We ran rev-vdW-DF2 on As1 Ga1 S3 (space group Cmc2₁) and found that its formation energy per atom is -0.4 eV per atom. When Cl5 Cu2 Rb2 (space group Pnma) is calculated with DFT-HSE06, the calculated minimum vertical gap between the valence and conduction bands is 0.50 eV, the mass density is 2.67 g/cm3 and the energy above the convex hull of competing phases is 14 meV atom⁻¹. When Al2 Ca5 Sb6 (space group Pbam) is calculated with DFT-HSE06, the calculated VBM–CBM gap is 0.6 eV. When Al2 Ca5 Sb6 (Pbam) is measured, the band gap is 0.5 eV. We ran DFT-r2SCAN on La4 O1 Zn2 (space group I4/mmm) and found that its modulus of rigidity (G) is 22 GPa and its Young's modulus E is 59 GPa. We ran DFT-PBEsol on Heusler MgNi2In (space group Fm-3m) and found that its modulus of rigidity (G) is 44 GPa and its Young's modulus E is 118 GPa. We ran DFT-r2SCAN on Co1 Ir5 (space group Cmmm) and found that its atomic volume is 14 Å^3/atom. When a (110)-oriented surface of Cr2 Ga1 (space group I4/mmm) is calculated with DFT-r2SCAN, the specific surface energy is 1.6 J m-2. When the (10-1) surface of MgPt2Si2 (space group C2/m) is calculated with DFT-r2SCAN, the work function Φ is 4.3 eV. When Ca1 Fe1 La1 Mo1 O6 (space group Pc) is calculated with r2SCAN+U, the net magnetization is 0.3 μB per atom. We ran DFT-r2SCAN on MnSiB (space group P21/m) and found that its mass density is 5.29 g/cm3, its energy above the convex hull of competing phases is 93 meV atom⁻¹, its crystal binding energy relative to isolated atoms is 4.92 eV per atom and its density of states at the Fermi energy is 0.10 per eV per atom. When Ge1 O4 Zr1 (space group I4₁/a) is calculated with diffusion Monte Carlo on cohesion (with LDA's fixed nodes), the E_coh (DMC) is 6.35 eV per atom. We ran spin-polarised G0W0@r2SCAN (with r2SCAN+U's spin-orbit coupling added) on B2 O4 V1 (space group C2/c) (start: r²SCAN) and found that its G0W0 quasiparticle band gap including spin-orbit coupling (r2SCAN starting point) is 4.61 eV, its CBM spin splitting (G0W0+SOC, r²SCAN starting point) is 0.00 eV and its energy of the lowest unoccupied d level above the conduction band minimum (G0W0 on r2SCAN, with SOC) is 0.00 eV. When the (110) surface of ZnSiSb2 (space group I-42d) is calculated with r2SCAN+rVV10, the specific surface energy is 0.8 J m-2. We ran r2SCAN+U on Mn2 O7 Sc2 (space group Fd3̄m) and found that its modulus of rigidity (G) is 132 GPa and its Young's modulus E is 332 GPa. When the (130) surface of TaB (space group Cmcm) is calculated with DFT-r2SCAN, the specific surface energy is 3.7 J m-2. When Ag1 Cd1 In1 Po3 (space group Cm) is calculated with r2SCAN+rVV10, the calculated VBM–CBM gap is 0.0 eV. When Sb4Te3Se3 (space group R3m) is calculated with r2SCAN+rVV10, the mass density is 6.12 g/cm3, the energy above the convex hull of competing phases is 5 meV atom⁻¹ and the crystal binding energy relative to isolated atoms is 2.89 eV per atom. We ran DFT-r2SCAN on Li1 N3 Si2 (space group Cmc2₁) and found that its incompressibility is 169 GPa. When H10 N4 Ni1 O8 S2 (space group P1̄) is calculated with DFT-HSE06, the calculated VBM–CBM gap is 5.5 eV. We ran DFT-r2SCAN on Ba1 O3 Sn1 (space group R3̄) and found that its net magnetization is 0.0 μB per atom. When Ag1 As2 Mn1 O7 (space group C2) is calculated with r2SCAN+U, the modulus of rigidity (G) is 21 GPa and the Young's modulus E is 58 GPa. We ran r2SCAN+rVV10 on a (100)-oriented surface of Cu2 Si1 Te3 (space group Cc) (remark: may be polar) and found that its specific surface energy is 0.5 J m-2. We ran r2SCAN+rVV10 on Ag1 Al1 Cd2 S4 (space group Pmn2₁) and found that its mass density is 4.40 g/cm3, its energy above the convex hull of competing phases is -2 meV atom⁻¹ and its crystal binding energy relative to isolated atoms is 3.58 eV per atom. We ran r2SCAN+rVV10 on C1 Ca2 I2 N2 (space group C2/m) and found that its mass density is 3.50 g/cm3, its energy above the convex hull of competing phases is 12 meV atom⁻¹ and its crystal binding energy relative to isolated atoms is 4.90 eV per atom. When Ga5 Rh1 Zr1 (space group P4/mmm) is calculated with DFT-r2SCAN, the atomic volume is 17 Å^3/atom. When Al4 Co1 La1 (space group Cmcm) is calculated with DFT-r2SCAN, the incompressibility is 87 GPa. We ran DFT-HSE06 on alpha-RbN₃ and found that its calculated VBM–CBM gap is 5.5 eV. When VCr2C2 (space group Cmc21) is calculated with DFT-r2SCAN, the atomic volume is 9 Å^3/atom. Experiment gives VCr2C2 (Cmcm) a volume of 9.27 Å³/atom (diffraction). When Bi2 Ca5 S6 Se2 (space group P3̄m1) is calculated with r2SCAN+rVV10, the net magnetization is 0.0 μB per atom. We ran DFT-r2SCAN on a (100)-oriented surface of β-Ca₂SiO₄ and found that its specific surface energy is 1.0 J m-2. When Ga2 O6 Sr3 (space group I4/mmm) is calculated with DFT-r2SCAN, the incompressibility is 126 GPa. We ran DFT-HSE06 on monazite-type LaAsO₄ (space group P2₁/c) and found that its formation energy per atom is -2.5 eV per atom. Experiment gives it a formation enthalpy of -1556.9 kJ/mol (298 K).